DFT (r2SCAN) run on Sc2Ni21B6 in Fm-3m finished: B_0 = 230 GPa
DFT (r2SCAN) run on inverse Heusler Mn₂CoSi finished: B_0 = 167 GPa
DFT (r2SCAN) run on Sc₃RhC₄ (110) surface in C2/m finished: specific surface energy = 1.56 J/m^2
DFT (r2SCAN) run on B2 LiTl finished: volume = 20.5 A^3/atom; vs experiment: volume 20.07 Å³/atom (diffraction)
r2SCAN+U run on marokite (CaMn₂O₄) finished: modulus of rigidity (G) = 79 GPa, Young's modulus E = 196 GPa
derived from a Pourbaix diagram (r2SCAN, with tabulated energies of ions and oxides) run on Fe₃Co₄Ga in P4/mmm finished: maximum Pourbaix decomposition energy per Co atom at pH 14 from −0.2 to 0.2 V = 1.001 eV
DFT (r2SCAN) run on ScHf in P6̄m2 finished: modulus of rigidity (G) = 51 GPa, Young's modulus E = 127 GPa
r2SCAN+rVV10 run on Zr₄AsTe₅ in C2/m finished: net magnetization = 0.00 μB/atom
DFT (r2SCAN) run on double perovskite Sr₂YOsO₆ finished: B_0 = 153 GPa
DFT (r2SCAN) run on CoNi in R-3m, (01-15) surface finished: specific surface energy = 2.54 J/m^2
DFT (r2SCAN) run on MnP-type WP in Pnma finished: ΔH_f = -0.39 eV atom⁻¹
hybrid DFT (HSE06) run on Ca₂Ti₃O₈ in C2/m finished: calculated band gap = 4.42 eV